ScCoGeC [Pmc21] by r²SCAN -> density of states within about 0.4 eV of the Fermi level 0.529 states/eV per atom
rhombohedral AgIn$_2$Zn [R$\bar{3}$m, rhombohedral] by PET-OMAD-S (machine-learned potential) -> elastic constant C44 25.88 GPa, Poisson's ratio (Hill average) 0.368, longitudinal speed of sound in a polycrystal 3.198 km/s, transverse speed of sound in a polycrystal 1.460 km/s, elastic Debye temperature 180.4 K
orthorhombic Ga$_5$Hf$_3$ [Pmmm, orthorhombic] by OFR2 (remark: doubtful: it includes the strain energy of another functional's geometry) -> formation energy -0.46 eV/atom
tetragonal Al$_3$Co$_4$Nb [I4/mmm, tetragonal] by SevenNet-l3i5 (machine-learned potential) -> lowest optical phonon at the zone centre (negative if imaginary) 137.7 cm⁻¹
tetragonal O$_4$Sn$_2$Ti [P4$_2$/mbc, tetragonal], +3% uniaxial strain along [110] by GGA-PBEsol -> computed band gap 1.06 eV [experiment: O4Sn2Ti (P42/mbc): optical gap 1.5 eV (roughly, the onset of the photovoltage, at an unstated temperature, by surface photovoltage spectroscopy, on a powder)]
YNaSn2S4 [P2/m] by LDA -> volume 22.3 Å³/atom
monoclinic Se$_2$Sn$_3$Te [P2/m, monoclinic] by PET-OMAD-S (machine-learned potential) (remark: without LO-TO splitting) -> highest zone-center phonon 147 cm-1
tetragonal GaGePt$_6$ [I$\bar{4}$2m, tetragonal], +1.6% biaxial strain in the (001) plane, other dimensions held by r²SCAN -> computed band gap 0.00 eV
tetragonal MnRh$_4$Ti$_5$ [P4/mmm, tetragonal] by r²SCAN -> formation energy -0.71 eV/atom
chalcopyrite CuGaS2 [I-42d] by mBJ -> computed band gap 1.50 eV [experiment: band gap 2.4 eV (chalcopyrite)]
monoclinic ordered K$_2$Na$_{0.5}$Li$_{0.5}$BP$_2$ [Cm, monoclinic], at 2 GPa by HSE -> computed smallest direct gap 2.702 eV, median energy of the optical transitions 5.204 eV
monoclinic Br$_2$H$_2$Si [C2/c, monoclinic] by r²SCAN+D3(BJ) -> volume 22.3 Å³/atom
monoclinic K$_2$O$_9$Ti$_4$ [C2/m, monoclinic], at 12 GPa by HSE -> computed smallest direct gap 5.072 eV [experiment: K2O9Ti4 (C2/m) at ambient pressure: band gap 3.54 eV (optical absorption edge)]
orthorhombic SbTe$_3$Y$_4$ [Cmmm, orthorhombic] by r²SCAN -> computed band gap 0.00 eV
orthorhombic Al$_4$RhRu$_3$ [Cmmm, orthorhombic] by WC (remark: doubtful: it includes the strain energy of another functional's geometry) -> formation energy -0.75 eV/atom
hexagonal ordered TaRhGa$_{0.5}$Al$_{0.5}$ [P$\bar{6}$m2, hexagonal] by MACE-MPA-0 (machine-learned potential) -> shear modulus (Hill average) 53.23 GPa, Young's modulus (Hill average) 147.3 GPa, elastic constant C11 332.9 GPa, elastic constant C12 201.8 GPa, elastic constant C13 137.6 GPa, elastic constant C33 301.2 GPa
orthorhombic O$_4$ScTa [Cmmm, orthorhombic], +1% uniaxial strain along [010] by GGA-PBEsol -> longest distance from Sc to its first shell of neighbours 2.171 Å, mean transverse strain -0.119 %
C3Se8 [P-1], at 1 GPa by HISS -> electron effective mass 1.36 m_e
trigonal Hf$_2$Se$_5$TeZr [P3m1, trigonal] by LDA -> density of states within about 0.2 eV of the Fermi level 0.167 states/eV per atom
monoclinic NbSe$_4$Zr [P2/m, monoclinic] by rev-vdW-DF2 -> density of states within about 0.2 eV of the Fermi level 0.444 states/eV per atom
HfTiCl6 [Fm-3m] by r²SCAN -> elastic constant C44 14.25 GPa, largest spin moment on one atom 1.509 μB, longitudinal speed of sound in a polycrystal 4.977 km/s
rhombohedral N$_2$SiZn [R$\bar{3}$m, rhombohedral] by r²SCAN -> volume 12.7 Å³/atom
tetragonal Ga$_2$Ni [P4/mmm, tetragonal] by SCAN -> density of states within about 0.2 eV of the Fermi level 0.465 states/eV per atom, mean Fermi velocity 6.836 10⁵ m/s
HgInGa4Se8 [P-42m], +1% biaxial strain in the (001) plane by r²SCAN+rVV10 -> density of states within about 0.4 eV of the Fermi level 0.254 states/eV per atom